## Pd2Ge in I4/mmm, (111) surface
r²SCAN results
work function: 4.69 eV

## wurtzite CdS in P6_3mc, #186
Boltzmann equation in r2SCAN results
share of the lattice thermal conductivity that is tunnelling between modes at 300 K by the Boltzmann equation in r2SCAN: 0.30 %
ratio of the best direction's lattice thermal conductivity to the worst's at 300 K by the Boltzmann equation in r2SCAN: 1.11
lattice thermal conductivity in its worst direction at 300 K by the Boltzmann equation in r2SCAN: 12.73 W/(m K)
mean width of the phonons, as a share of their frequency, in r2SCAN at 300 K: 0.8 %
mean lattice thermal conductivity at 300 K by the Boltzmann equation in r2SCAN: 13.18 W/(m K)
experiment: thermal conductivity 20 W/(m K) (283 K, handbook value)

## Ag1 Sb3 in R-3m, #166
the Boltzmann equation for a metal (r2SCAN, scaled by Ziman's formula, with PBEsol's spin-orbit correction) results
phonon-limited resistivity at 77 K by Ziman's formula: 5.52 μΩ cm

## Ga8 Ni1 Sc2 in P4/mmm, #123
r²SCAN results
shear modulus: 46 GPa
Young's modulus: 119 GPa

## Ca2 O3 Zn1 in Cmc2_1, #36
G0W0 with the Bethe-Salpeter equation (from r2SCAN) results
energy of the lowest direct exciton by G0W0 and the Bethe-Salpeter equation: 4.37 eV
calculated binding energy of the exciton that the optical gap counts: 0.42 eV

## Na1 Rb1 Te1 in P4/nmm, #129, (001) face
r2SCAN+rVV10 results
ionization energy: 3.34 eV

## Cu2 In2 S3 Se1 in C2, #5
r2SCAN+rVV10 results
magnetic moment: 0.00 μB per atom

## Ag1 F6 Lu1 Rb2 in P2_1/c, #14
HSE06 results
magnetic moment: 0.00 μB per atom